Calculated properties

Formula	Space group	Functional	Result	lab value
alpha-quartz GeO2	-	HSE	volume per atom 14.1 Å^3/atom	volume 13.54 Å³/atom (298 K, diffraction)
Mg2Zn2SeTe3	Cm	DD-r2SCANH	theoretical band gap E_g 2.70 eV	-